Simulation summary

SrCeN₂ (space group R3̄m, No. 166) / PET-OMat-S+D3(BJ) (machine-learned potential) / volume: 17 Å³ per atom [measured: volume = 17.00 Å³/atom (diffraction)]